DFT results

rev-vdW-DF2 run on As8Te3 (#166), (0001) in-plane biaxial strain of -4.5%, no out-of-plane cell relaxation finished: density of states N(E) averaged over approximately E_F ± 0.4 eV = 0.256 states/eV per atom, mean biaxial stress (tension positive) = -7.096 GPa
DFT (r2SCAN) run on ditantalum boride (#140) finished: atomic volume = 13.6 A^3/atom [experiment: volume 13.56 Å³/atom (diffraction)]
PBEsol+SOC run on Sn3U (#123) finished: density of states N(E) averaged over approximately E_F ± 0.4 eV = 1.369 states/eV per atom, maximum local spin moment = 1.386 Bohr magnetons, largest single-atom μ_orb (magnitude) = 1.938 Bohr magnetons
DFT-PBEsol run on Ag2Au2BaSe8Sn2Sr (#3), (001) in-plane biaxial strain of +2%, no out-of-plane cell relaxation (remark: doubtful: the gap is so narrow that the bands may be crossed or inverted) finished: calculated smallest direct gap = 0.043 eV
hybrid DFT (HSE06) run on Ge5SiSn6 (#156), (0001) in-plane biaxial strain of -2.4%, no out-of-plane cell relaxation finished: density of states N(E) averaged over approximately E_F ± 0.4 eV = 0.128 states/eV per atom
HISS run on BiISr2 (#123), P2/m chemical order, 67% hetero-pairs (remark: doubtful: it includes the strain energy of another functional's geometry) finished: energy relative to the R-3m ordering = 68.03 meV per atom
SevenNet-0 (machine-learned potential) run on Ge2HgNi8Zn5 (#65), +0.8% biaxial strain parallel to (001) finished: atomic volume = 12.7 A^3/atom
DFT (LDA) run on moganite (SiO2) (C2/c) finished: calculated VBM–CBM gap = 5.73 eV [experiment: SiO2 (P3221): optical gap 8.5 eV (the onset of absorption, not the exciton's peak, at 80 K, by optical absorption, on a single crystal)]
rMS-RPBEl run on Ge4TiYZr4 (#83) finished: density of states N(E) averaged over approximately E_F ± 0.2 eV = 0.928 states/eV per atom
DFT (r2SCAN) run on NaLiInSbS4 (P2/m) finished: calculated VBM–CBM gap = 1.20 eV
revTPSS run on AuPt5 (#123) finished: density of states N(E) averaged over approximately E_F ± 0.2 eV = 1.461 states/eV per atom
rMS-RPBEl run on AlMo5W4 (#123), fixed Ta5W4Al cell finished: density of states N(E) averaged over approximately E_F ± 0.2 eV = 0.782 states/eV per atom
DFT (r2SCAN) run on Mg3Y2CuAu (Amm2) finished: atomic volume = 23.2 A^3/atom
DFT (r2SCAN) run on IrRu7 (#139), fixed Fe7Ir cell finished: density of states N(E) averaged over approximately E_F ± 0.2 eV = 1.268 states/eV per atom
r2SCAN+rVV10 run on Co3Lu2NiSi4 (#72), Ibam chemical order, 50% hetero-pairs finished: density of states N(E) averaged over approximately E_F ± 0.4 eV = 0.576 states/eV per atom
SevenNet-0+D3(BJ) (machine-learned potential) run on AlNS2Zn2 (#36) finished: minimum optical phonon frequency ω_min at the Γ point (imaginary modes negative) = 75.75 1/cm
SOGGA run on Hg4Se2Te3Zn (#119), +0.5% biaxial strain parallel to (001) finished: E(ε) − E(0) = 0.194 meV per atom, mean biaxial stress (tension positive) = 0.217 GPa
rev-vdW-DF2 run on gamma-GeTe (Pnma) finished: median optical transition energy E_med = 1.300 eV
hybrid DFT (HSE06) run on AlCo2PTa2 (#122) finished: calculated VBM–CBM gap = 1.18 eV
HSE06+D3 run on Ga5H9 (I4mm), at 1 GPa finished: calculated smallest direct gap = 3.223 eV, median optical transition energy E_med = 6.192 eV
DFT (LDA) run on Pt2Zn (#227) finished: atomic volume = 16.2 A^3/atom
DFT (r2SCAN) run on AlCu6Ge (#123) finished: enthalpy of formation = -0.08 eV/atom
DD-r2SCANH run on O6SrTeZr (#149), pressure: 9 GPa finished: calculated smallest direct gap = 6.102 eV, median optical transition energy E_med = 12.95 eV
PET-OMat-S (machine-learned potential) run on As3B6InN4 (#44) finished: G_H = 109.3 GPa, VRH-averaged elastic modulus E = 273.0 GPa, Poisson's ratio (Hill) = 0.249, calculated Vickers hardness (empirical relation) = 16.51 GPa, longitudinal acoustic velocity (polycrystalline average) = 7.880 km/s, polycrystalline transverse sound velocity = 4.558 km/s